SevenNet-0 (machine-learned potential) predicts that In5PSb4 (I-4) has a bulk elastic modulus of 38 GPa.
rVV10 gives As2OSeS (P1) (-0.8% biaxial strain in the (010) plane) (remark: without LO-TO splitting) an ω_max(Γ) of 657 cm-1.
HSE06 predicts that NiAlSb (F4̄3m) has a bulk elastic modulus of 115 GPa.
PBEsol gives Sc₄GaAl₃N₈ (R3m) a Hill shear modulus of 162.4 GPa, an aggregate Young's modulus Y (VRH) of 393.6 GPa, an elastic modulus C11 of 458.8 GPa, an elastic modulus C12 of 127.2 GPa and an elastic modulus C13 of 90.76 GPa.
PBEsol predicts that Ti₂ZrNi (P4/mmm) (at the lattice parameters of Ti₂NbNi) has a near-Fermi-level density of states (DOS, window half-width ≈ 0.2 eV) of 0.986 states/eV per atom, an average band velocity magnitude at EF of 2.909 10⁵ m/s, an orientationally averaged unscreened plasma frequency of 4.368 eV, an ab-plane unscreened plasma frequency of 4.859 eV, a Drude plasma energy ħω_p along the c axis of 3.164 eV and a direction-averaged resistivity scaling figure of merit (ρ0λ) of 10.06 10⁻¹⁶ Ω m².
PBEsol+SOC predicts that ZrIn₂Ga (I4/mmm) has a near-Fermi-level density of states (DOS, window half-width ≈ 0.2 eV) of 0.304 states/eV per atom and an average band velocity magnitude at EF of 7.177 10⁵ m/s.
HSE06+BSE predicts that Ba₂SrB₂O₆ (R3̄m) has a n at 589 nm including e–h interaction of 1.879.
r2SCAN+SOC gives tetragonal perovskite SrRuO₃ (I4/mcm) (+2% uniaxial strain parallel to [001]) a net magnetization of 0.40 μB/atom. In the lab, SrRuO3 (Pnma) shows a net moment of 0.324 μB/atom (roughly, extrapolated to 0 K, by SQUID magnetometry, on a single crystal).
r²SCAN predicts that Y3PtAl3Sn2 (P-62m) has an electron-phonon resistivity at 300 K of 57.1 μΩ-cm.
r2SCAN+SOC predicts that VPtAl₂ (P4/mmm) has a heat of formation of -0.67 eV/atom.
HSE06 predicts that NaAuF₆ (R3̄) has a calculated energy band gap of 4.26 eV.
r²SCAN predicts that Cu₃SbSe₄ (I4̄2m) has a heat of formation of -0.23 eV/atom. Experiment gives it a formation enthalpy of -178.6 kJ/mol (powder, 298 K, EMF).
PBEsol gives NiP₂O₆ (C2/m) a net magnetization of 0.22 μB/atom.
r²SCAN gives ordered LaAl₀.₅Ga₀.₅ (C2) a near-Fermi-level density of states (DOS, window half-width ≈ 0.4 eV) of 0.935 states/eV per atom.
PET-OMAD-S (machine-learned potential) gives AgCuHgSnSe₄ (I4̄) a V/N of 25.6 A^3/atom.
r²SCAN predicts that VW (Fd3̄m) (+1.5% biaxial strain parallel to (111)) has a lowest zone-center optical phonon frequency (negative if imaginary) of 186.8 cm-1.
HISS predicts that Fe2Pd2Al (R-3m) has a V/N of 14.1 A^3/atom.
r²SCAN gives Ba₂SrMg (P4/mmm) (at the lattice parameters of Ba₂SrZn) an electron-phonon resistivity at 300 K of 76.0 μΩ-cm.
PET-OMAD-S (machine-learned potential) gives ZnAlPSe (R3m) (+2.4% biaxial strain parallel to (0001)) a V/N of 22.0 A^3/atom.
r²SCAN predicts that ScCu₅ (P6/mmm) has a heat of formation of -0.14 eV/atom.
r²SCAN gives ordered GaSb₀.₇₅P₀.₂₅ (P4̄3m) (-4.5% uniaxial strain parallel to [111]) a calculated energy band gap of 0.00 eV.
mBEEF gives Y₃N₂ (P3̄m1) a near-Fermi-level density of states (DOS, window half-width ≈ 0.2 eV) of 0.296 states/eV per atom.
CHGNet 0.3.0 (machine-learned potential) gives NaCl-type LaO (+3% biaxial strain parallel to (001)) a strain energy per atom of 12.23 meV per atom and an average in-plane stress (tensile positive) of 3.481 GPa.
vdW-DF2 predicts that BaSrGe (F-43m) has a V/N of 43.2 A^3/atom.